Simulation summary

Nb₂O₅ (#51) by MACE-MPA-0 (machine-learned potential) -> formation energy -2.7 eV atom⁻¹ [experimental value: Nb2O5 (phase not stated): formation enthalpy = -1900.8 kJ/mol (298 K)]
Y₃FeIn (#221) by DFT (r2SCAN) (remark: without LO-TO splitting) -> ω_max(Γ) 168 1/cm
Ag₂CdSiSe₃Te (#8), under an applied pressure of 0.5 GPa by hybrid DFT (HSE06) -> mean atomic volume 27 A^3/atom
SrAg2SeTe (P3m1), -3% biaxial strain in the (10-10) plane by hybrid DFT (HSE06) -> calculated bandgap 1.2 eV
ordered PuSe₀.₂₅S₀.₇₅ (#221), (001) plane strained biaxially by +0.8% by HSEsol -> calculated bandgap 0.0 eV
BaCaCu₈Sb₄ (#12) by MACE-MPA-0 (machine-learned potential) -> formation energy -0.2 eV atom⁻¹
C₆H₆Se₄ (#4), under an applied pressure of 0.5 GPa by DD-r2SCANH+SOC -> calculated bandgap 2.2 eV
CdPo (#216) by PBEsol0 (remark: doubtful: the run may have ended in a false, metastable or unconverged electronic or spin state) -> calculated minimum vertical band gap 0.493 eV
Ni, [111] axis strained uniaxially by -1.5% by OFR2 -> electronic density of states near the Fermi level (within about 0.2 eV) 1.467 states/eV per atom, average Fermi velocity 3.050 10⁵ m/s, spin polarization P close to the Fermi level -78.23 %, largest single-site spin moment (m_max) 0.671 μ_B, E(ε) − E(0) 2.683 meV per atom, applied uniaxial stress (σ > 0 for tension) -5.567 GPa [experimental value: unstrained Ni (Fm-3m): ordered moment = 0.6 μB (for Ni, reduced to saturation at 0 K)]
SnHg2STe2 (P3m1) by DFT (PBEsol) (remark: without LO-TO splitting) -> ω_max(Γ) 205 1/cm
In₂Al₃AsSb₄ (#8) by DFT (r2SCAN) -> formation energy -0.3 eV atom⁻¹
ordered ZnSe₀.₂₅Te₀.₇₅ (#65) by SCAN+rVV10 -> formation energy -0.2 eV atom⁻¹
PbTe (#194) by hybrid DFT (HSE06) -> mean atomic volume 35 A^3/atom [experimental value: PbTe (Fm-3m): volume = 33.60 Å³/atom (diffraction)]
SrCd₅P₄ (#164) by LDA (VWN) -> electronic density of states near the Fermi level (within about 0.2 eV) 0.129 states/eV per atom
WPt4SSe9 (P3m1) by rev-vdW-DF2 -> formation energy -0.3 eV atom⁻¹
FePd2Ni5 (I4/mmm), at 3 GPa by PET-OMat-S (machine-learned potential) -> mean atomic volume 12 A^3/atom
Sc₂InGa₂N₅ (#107) by DFT (PBEsol) -> threshold energy for strong absorption (10 per micrometer) 2.821 eV, 589 nm reflectivity 29.39 %, real refractive index (589 nm) 3.340, 589 nm extinction coefficient 0.291, real refractive index (193 nm) 2.236, 193 nm extinction coefficient 1.873
C15 TaCo₂ (#227) by PBEsol+SOC -> electronic density of states near the Fermi level (within about 0.2 eV) 1.449 states/eV per atom, largest single-site spin moment (m_max) 0.358 μ_B, max. abs. orbital moment on a single atom 0.028 μ_B
C₁₂H₉NOS₂ (#14) by r2SCAN+rVV10 (remark: doubtful) -> average electron effective mass 3.93 m_e
TaMo₃Se₆Te₂ (#8), [100] axis strained uniaxially by -2% by HISS -> electronic density of states near the Fermi level (within about 0.4 eV) 0.249 states/eV per atom
MnWCo₃ (#9), cell parameters taken from TaWCo₃ by DFT (PBEsol) -> mean NN distance 2.400 Å, mean Mn-site bond distance (CN = 6) 2.493 Å
BaAl₂ZrO₆ (#14) by DFT (r2SCAN) -> average electron effective mass 0.96 m_e
VFePdNi (P2/m) by SevenNet-0 (machine-learned potential) -> bulk modulus B_0 176 GPa
C₂H₇N₃Se₂ (#2) by DFT (r2SCAN) (remark: doubtful) -> relative permittivity ε_r (electronic contribution, averaged over directions) 4.716, direction-averaged n(0) 2.172